First-principles data

calcite-type manganese carbonate, copper substitutional on manganese, 1 in 8 by PBEsol+U → total spin magnetic moment of the cell 4 μB, highest spin magnetic moment among all atomic sites 4.280 μB
monoclinic Ge5MoSiW2 (001) surface in C2, No. 5, 20.2 Å film by PBEsol → surface energy γ 1.36 J/m²
TaAs in I41md, (110) surface, 6.1 Å film by HSE06 → WF 4.15 eV
ZrSiO4 in P2 by HSE06 → calculated energy gap 6.30 eV [experiment: ZrSiO4 (amorphous): band gap = 6.0 eV]
trigonal HgSeTeZn in P3m1, No. 156 by r²SCAN (remark: doubtful: the gap is so narrow that the bands may be inverted) → hole effective mass (harmonic mean over directions) 0.086 m_0
indium antimonide (InSb), thin film exposing the (110) face, about 9 Å thick, with As for the outermost Sb by PBEsol+D3 → ionization energy 4.74 eV
cubic NTi3Zn3 in Fd-3m, No. 227, oxygen substitutional on nitrogen, 1 in 4 by MACE-MPA-0 (machine-learned potential) → substitution energy E_sub -1.37 eV
OsZr in Pm-3m, neutral Zr vacancy, 32-atom cell, Zr-rich by PET-OMAD-S (machine-learned potential) → formation energy 4.45 eV
orthorhombic GeHfNbO8Ti in P222, No. 16 by MACE-MPA-0 (machine-learned potential) → frequency of the highest optical mode at Γ in the computed cell 711.3 cm-1
monoclinic HfMgO12Sc6 in C2, No. 5 by PBE → V/N 14.2 Å^3/atom
monoclinic HfO4Sn (010) surface in P2_1/m, No. 11, 5.2 Å film by PBEsol → electron affinity (EA) 4.64 eV
orthorhombic copper gallium sulfide (CuGaS2) in Pmn2_1, No. 31, neutral sulfur vacancy defect (next to 1 Cu and 3 Ga), 32-atom cell, from the pure elements by PBE → formation energy 2.15 eV
HfZrSe2Te2 in P2/m by LDA → calculated energy gap 0.00 eV
rock-salt ScN in Fm-3m, (001) surface, 13.4 Å film by PBE (remark: doubtful) → WF 3.61 eV
orthorhombic Al3As2P in Imm2, No. 44, carbon substitutional on phosphorus, 1 in 5 by PET-OMat-S (machine-learned potential) → substitution energy E_sub 1.96 eV
antimony (Sb), thin film exposing the (0001) face, about 15 Å thick, with Bi for the outermost Sb by AM05 → WF 3.63 eV
monoclinic Re4S5Se3 in Pm, No. 6 by PET-OMat-S (machine-learned potential) (remark: doubtful: it includes the strain energy of another functional's geometry) → heat of formation -0.27 eV/atom
rhombohedral sodium niobate in R3c, No. 161 by MACE-MPA-0 (machine-learned potential) → heat of formation -2.59 eV/atom [experiment: NaNbO3 (Pbcm): formation enthalpy = -1315.9 kJ/mol (298 K)]
Zn2SeTe in P3m1 by PBE → V/N 26.6 Å^3/atom
hexagonal BaCu in P6_3/mmc, No. 194 by LDA (remark: doubtful: it includes the strain energy of another functional's geometry) → heat of formation 0.09 eV/atom
rhombohedral tungsten disulfide, nanosheet, 3 layers by HSE06 (remark: doubtful) → ionization energy 5.42 eV [experiment: WS2 (R3m): ionisation energy = 5.74 eV (film, 1 layer)]
hexagonal gallium telluride in P6_3/mmc, No. 194, nanosheet, 2 layers by PBE → ionization energy 4.72 eV [experiment: GaTe (C2/m): ionisation energy = 4.95 eV]
monoclinic Al3Ga2InSb6 in C2, No. 5 by HSE06@PBE → calculated energy gap 0.97 eV
delafossite copper indium oxide (11-20) surface in R-3m, No. 166, 10.1 Å film by PBE → electron affinity (EA) 4.42 eV